Simulation summary

| Compound | Space group | System | Functional | Remark | Result | measured |
|---|---|---|---|---|---|---|
| HgGeBr3Cl3 | - | sheet | r2SCAN | doubtful | electron affinity 5.0 eV | - |
| MoS₄Ti | P-6m2 | - | optB88-vdW | doubtful | density of states within about 0.4 eV of the Fermi level 0.210 states/eV per atom | - |
| FeCl2 | P42/mnm | - | PW91 | not the ground state | magnetic moment 1.3 μB/atom | FeCl2 (R-3m): saturation moment per atom 1.467 μB (single crystal, in a saturating field, 4.2 K, saturation magnetisation above the metamagnetic transition) |
| h-PRuZr(10-10) slab | P-62m | 11.1 Å thick | PBEsol | - | density of states within about 0.2 eV of the Fermi level 0.691 states/eV per atom | - |
| wurtzite TeZn | P6₃mc | - | TPSS | doubtful: it includes the strain energy of another functional's geometry | formation energy -0.4 eV/atom | TeZn (cubic, F-43m): formation enthalpy -120 kJ/mol |
| Ag(0001) slab | R-3m | 21.8 Å thick | rev-vdW-DF2 | - | computed band gap 0.0 eV | bulk Ag (phase not stated): band gap 0 eV (a metal, no gap) |
| fluorite-type Al₂Cu(1 1 0) slab | Fm-3m | 10.1 Å thick | LDA | - | work function 4.6 eV | - |
| TaWS2Se2 | P3m1 | - | LDA | - | density of states within about 0.4 eV of the Fermi level 0.368 states/eV per atom | - |
| monoclinic Ge₂In₂O₇(1 1 0) slab | - | 10.6 Å thick | PBE | - | ionization potential 7.4 eV | - |
| Ge2N2O | Cmc21 | (010) surface, 5.8 Å film | HSE06 | - | electron affinity 4.5 eV | - |
| NbWSe4 | Pmn21 | - | PBE+D3(BJ) | - | formation energy -0.6 eV/atom | - |
| HgZnS2 | P3m1 | (11-20) surface, 6.0 Å film | PBE | - | electron affinity 4.2 eV | - |
| GaInSe₂ | R3m | isolated sheet, layer number N = 1 | LDA | doubtful | electron affinity 4.8 eV | - |
| K₃O₈Ta | I-42m | substitutional cesium impurity at the potassium site (Cs(K)) (4-fold site), site fraction 1/6 | HSE03 | - | computed widest gap near the Fermi level 5.120 eV; computed gap between filled and empty levels 5.120 eV | - |
| monoclinic InSe | - | isolated sheet, 2-layer-thick film | PBE+D3 | - | electron affinity 3.9 eV | InSe (layered, R3m): electron affinity 4.45 eV (few layers) |
| GaIn₂Sb₃(11-20) slab | P3m1 | 9.0 Å thick | PBEsol | - | surface energy 0.4 J/m2 | - |
| zinc-blende ZnS | F-43m | - | MS2 | - | computed smallest direct gap 2.366 eV | band gap 3.6 eV (sphalerite, at Γ) |
| Hf₃S₄Se₂ | Cm | isolated sheet, 2-layer-thick film | vdW-DF-cx | doubtful | electron affinity 5.3 eV | - |
| BiSbSe₂Te | R3m | isolated sheet, 2-layer-thick film | HSE06@PBE | doubtful | electron affinity 4.1 eV | - |
| Ag₅IO₆ | R-3c | neutral oxygen self-interstitial (Oᵢ), supercell size: 24 atoms | PBEsol | - | computed widest gap near the Fermi level 0.221 eV; computed gap between filled and empty levels 0.000 eV | undoped Ag5IO6 (R-3c): band gap 1.4 eV (optical) |
| 4H-Ge(0001) slab | - | slab thickness 13.2 Å, H-passivated | PBEsol | - | distance between the film's outermost nuclei other than H 10.55 Å; shortest distance between two atoms other than H 2.442 Å | - |
| Ca2ZnSn | Amm2 | (010) surface, 6.5 Å film | LDA | - | work function 3.1 eV | - |
| GaAlN2 | R3m | (11-20) surface, 7.8 Å film | PBE+D4 | doubtful: it includes the strain energy of another functional's geometry | surface energy 2.5 J/m2 | - |
| Ge₂Si₃ | Cm | neutral silicon antisite on the germanium site (Si(Ge)) (next to 4 Ge), supercell size: 30 atoms, chemical potential limit: Si-rich | LDA | doubtful: it includes the strain energy of another functional's geometry | formation energy 0.1 eV | - |